Within DFT-PBE, tetragonal ScNbO4 (P-4m2) (remark: without LO-TO splitting) is found to have a highest zone-center phonon frequency of 636 cm⁻¹. Ba2BiSbO6 (R-3) (-1.6% biaxial strain in the (10-10) plane) was studied in DFT-PBEsol (remark: without LO-TO splitting), where its highest zone-center phonon frequency equals 667 cm⁻¹. Within DFT-PBEsol, defect chalcopyrite HgAl2Se4 (remark: without LO-TO splitting) is found to have a highest zone-center phonon frequency of 372 cm⁻¹. Within PET-OMat-S (machine-learned potential), hcp Au (P63/mmc) (+1.6% biaxial strain in the (11-20) plane) (remark: without LO-TO splitting) is found to have a highest zone-center phonon frequency of 127 cm⁻¹. wurtzite CdO (P63mc) was studied in PBE+SOC (remark: without LO-TO splitting), where its highest zone-center phonon frequency equals 430 cm⁻¹. In the lab, CdO (rocksalt, Fm-3m) shows a highest zone-centre phonon of 262 cm⁻¹ (infrared measurements). tetragonal SnSi3 (P-4m2) was studied in PET-OMat-S (machine-learned potential) (remark: without LO-TO splitting), where its highest zone-center phonon frequency equals 445 cm⁻¹. Within PET-MAD-S 1.6+D3(BJ) (machine-learned potential), zinc-blende BP (F-43m) (remark: without LO-TO splitting) is found to have a highest zone-center phonon frequency of 814 cm⁻¹. Measurements on it find a highest zone-centre phonon of 794 cm⁻¹ (zinc blende, 300 K, Raman scattering). zincblende InN (biaxial ε∥ = -2.4%, (001) plane) was studied in PET-MAD-S 1.6 (machine-learned potential) (remark: without LO-TO splitting), where its highest zone-center phonon frequency equals 489 cm⁻¹. As measured, InN (F-43m) has a highest zone-centre phonon of 457 cm⁻¹ (film, Raman scattering). Within DFT (LDA), Ti2GaAl (P4/mmm) (remark: without LO-TO splitting) is found to have a highest zone-center phonon frequency of 313 cm⁻¹. CuH4NiO4 (P-1) was studied in rVV10 (remark: without LO-TO splitting), where its highest zone-center phonon frequency equals 3562 cm⁻¹. cubic CaTlBi (F-43m) was studied in PET-MAD-S 1.6 (machine-learned potential) (remark: without LO-TO splitting), where its highest zone-center phonon frequency equals 104 cm⁻¹. trigonal Sn4Se5S3 (P3m1) was studied in PET-MAD-S 1.6+D3(BJ) (machine-learned potential) (remark: without LO-TO splitting), where its highest zone-center phonon frequency equals 314 cm⁻¹. Within DFT-PBEsol, rhombohedral GaAlPAs (R3m) (biaxial ε∥ = +0.5%, (11-20) plane) (remark: without LO-TO splitting) is found to have a highest zone-center phonon frequency of 417 cm⁻¹. Within MACE-MPA-0 (machine-learned potential), rhombohedral Fe2PtNi (R3m) (remark: without LO-TO splitting) is found to have a highest zone-center phonon frequency of 241 cm⁻¹. Within PET-MAD-S 1.6 (machine-learned potential), trigonal CdZnS2 (P3m1) (same cell size and shape as CdZnSe2) (remark: without LO-TO splitting) is found to have a highest zone-center phonon frequency of 267 cm⁻¹. InGaPSb (Pmm2) (-2.4% biaxial strain in the (001) plane) was studied in DFT-PBE (remark: without LO-TO splitting), where its highest zone-center phonon frequency equals 300 cm⁻¹. Within MACE-MPA-0 (machine-learned potential), tetragonal Cs2PdI6 (I4/mmm) (+1% biaxial (001) strain at constant perpendicular cell length) (remark: without LO-TO splitting) is found to have a highest zone-center phonon frequency of 195 cm⁻¹. Within DFT-PBE, a two-dimensional structure of Sn2SSe (same cell size and shape as Pb2SSe) (remark: without LO-TO splitting) is found to have a highest zone-center phonon frequency of 267 cm⁻¹. Within DFT (LDA), ReSSe (R3m) (remark: without LO-TO splitting) is found to have a highest zone-center phonon frequency of 378 cm⁻¹. C15 LaNi2 (Fd-3m) was studied in PET-OMAD-S (machine-learned potential) (remark: without LO-TO splitting), where its highest zone-center phonon frequency equals 232 cm⁻¹. SnGeSi4 (P3m1) (+1.5% uniaxial strain along [1-100]) was studied in MACE-MPA-0 (machine-learned potential) (remark: without LO-TO splitting), where its highest zone-center phonon frequency equals 394 cm⁻¹. Within DFT (LDA), tetragonal PbTiO2Se (P4/mmm) (remark: without LO-TO splitting) is found to have a highest zone-center phonon frequency of 371 cm⁻¹. tetragonal AlPO4 (I-4) was studied in DFT-PBEsol (remark: without LO-TO splitting), where its highest zone-center phonon frequency equals 1090 cm⁻¹. Within DFT-r2SCAN, hexagonal NbN (P63/mmc) (same cell size and shape as HfN) (remark: without LO-TO splitting) is found to have a highest zone-center phonon frequency of 619 cm⁻¹. tetragonal BaSrTi2O6 (P4mm) was studied in DFT-PBE (remark: without LO-TO splitting), where its highest zone-center phonon frequency equals 766 cm⁻¹. trigonal Sn2PbSeTe2 (P-3m1) was studied in PET-OMAD-S (machine-learned potential) (remark: without LO-TO splitting), where its highest zone-center phonon frequency equals 131 cm⁻¹. Within DFT-PBEsol, CaWO4 (I41/a) (remark: without LO-TO splitting) is found to have a highest zone-center phonon frequency of 906 cm⁻¹. When it is measured, the highest zone-centre phonon is 912 cm⁻¹ (scheelite, quoted from earlier observation). Within DFT-PBEsol, wurtzite CdTe (P63mc) (remark: without LO-TO splitting) is found to have a highest zone-center phonon frequency of 145 cm⁻¹. Experiment gives CdTe (F-43m) a highest zone-centre phonon of 141 cm⁻¹ (Raman scattering). orthorhombic WMo (Cmme) (at 3 gigapascals) was studied in EAM (force field) (remark: without LO-TO splitting), where its highest zone-center phonon frequency equals 275 cm⁻¹. Within DFT-PBE, tetragonal Na2CuInP2 (P-4m2) (remark: without LO-TO splitting) is found to have a highest zone-center phonon frequency of 279 cm⁻¹. Within SevenNet-l3i5 (machine-learned potential), NaCl-type ScSb (remark: without LO-TO splitting) is found to have a highest zone-center phonon frequency of 171 cm⁻¹. Within PET-OMAD-S (machine-learned potential), Pb3Si5 (Amm2) (remark: without LO-TO splitting) is found to have a highest zone-center phonon frequency of 430 cm⁻¹.